Simulation summary

- monoclinic In₂Ga₃P₂As₃ (Cm, #8), Va_Ga (q = 0) (next to 2 As and 2 P), 30-atom cell, chemical potentials of the pure elements: PET-OMat-S (machine-learned potential) E_f 3.52 eV
- rhombohedral LiAgCl₂ (R3m, #160), (112̄0) facet, 4.0 Å thick film: vdW-DF-cx E_surf 0.23 J m-2
- zinc-blende gallium(III) arsenide: GFN1-xTB (tight binding) mean atomic volume 24.1 Å³ per atom [lab value: volume = 22.59 Å³/atom (diffraction)]
- tetragonal Na₃BiO₄ (I4̄2m, #121), (100) facet, 10.5 Å thick film: r2SCAN electron affinity 4.81 eV
- trigonal Ge₇Si₅ (P3m1, #156): GFN1-xTB (tight binding) elastic stiffness c33 146.5 GPa, elastic stiffness c44 29.14 GPa, VRH Poisson's ratio 0.286, calculated Vickers hardness (empirical relation) 5.689 GPa
- tetragonal Si₄Ge₃C (P4̄2m, #111), Ge_Si (q = 0), in-plane strain: -3% biaxial, plane: (001), cell size: 32 atoms, μi = μi(pure element): MACE-MPA-0 (machine-learned potential) E_f 0.05 eV
- ZrTiSe4 (P2/m), Bi substituting for Se (next to 2 Ti and 1 Zr), under -1.5% of biaxial strain in the (100) plane, 12.5% Bi: PBE+D3(BJ) density of states within about 0.4 eV of the Fermi energy 0.456 states/eV per atom
- trigonal Cd₂ZnS₂Se (P3m1, #156), (112̄0) facet, 4.1 Å thick film: PBE calculated direct gap Eg,dir 2.143 eV
- trigonal HfSeTe (P3m1, #156), Bi_Te (site 3 of 3), 16.7% Bi doping: r2SCAN density of states within about 0.4 eV of the Fermi energy 0.221 states/eV per atom
- orthorhombic InGaN₂ (Pmc2₁, #26): SevenNet-0 (machine-learned potential) mean atomic volume 13.8 Å³ per atom
- hexagonal WMo₃N₄ (P6̄m2, #187): PBE density of states within about 0.2 eV of the Fermi energy 0.355 states/eV per atom
- rhombohedral InGaS₂ (R3m, #160), isolated sheet, 2-layer-thick film: r²SCAN+rVV10 directionally averaged hole effective mass (harmonic mean) 3.457 m_e
- tetragonal Hf₂ZrSnO₈ (I4̄2m, #121): PBE CBM effective mass 0.86 m_e
- orthorhombic SnGeO₄ (Cmmm, #65), (100) facet, 12.9 Å thick film: RPBE (remark: doubtful: it includes the strain energy of another functional's geometry) E_surf 0.78 J m-2
- marcasite-type iron diphosphide (Pnnm, #58), (010) facet, 16.8 Å thick film: PBEsol (remark: doubtful) ionisation energy 5.24 eV
- KLiTa2O6 (R3), neutral O vacancy (3-fold site), 30-atom cell: PBE (remark: doubtful: the moment doesn't fit the electron count, so bands are partly filled on this k-mesh) M_tot per cell 0.926 Bohr magnetons, highest spin moment of any atom 0.448 Bohr magnetons
- rock-salt lead(II) telluride (Fm3̄m, #225), (001) facet, 16.4 Å thick film: r²SCAN+rVV10 ionisation energy 4.82 eV [lab value: PbTe (Fm-3m): ionisation energy = 5 eV (photoemission threshold)]
- wurtzite AlP (P63mc), (10-10) surface, 10.0 Å film: r2SCAN ionisation energy 5.97 eV
- spinel MgY₂Se₄, Hf_Y, 25% Hf doping: B3LYP (remark: doubtful) M_tot per cell 0.250 Bohr magnetons, highest spin moment of any atom 0.124 Bohr magnetons
- 2H-tungsten diselenide (P6₃/mmc, #194), As_Se, doped at 1 in 16, biaxially strained by +4.5% in the (0001) plane: PBE+D3(BJ) a-axis lattice constant 3.428 angstrom, unit cell dimension c 12.43 angstrom, mean dopant-site bond length (CN = 3) 2.577 angstrom, volumetric strain based on volume per atom -1.202 %
- cubic Ni₃In (Pm3̄m, #221), (111) facet, 6.5 Å thick film: PBE mean NN distance 2.551 angstrom, film thickness measured between the outermost atomic centers 4.789 angstrom, closest atom–atom distance 2.518 angstrom
- rhombohedral NaTiO₂ (R3m, #160): LDA density of states within about 0.4 eV of the Fermi energy 0.481 states/eV per atom
- tetragonal Cd₂SeS (P4̄m2, #115): PBEsol B0 56 GPa
- tetragonal LaAgSb₂ (P4/nmm, #129): PET-OMAD-S (machine-learned potential) mean atomic volume 25.5 Å³ per atom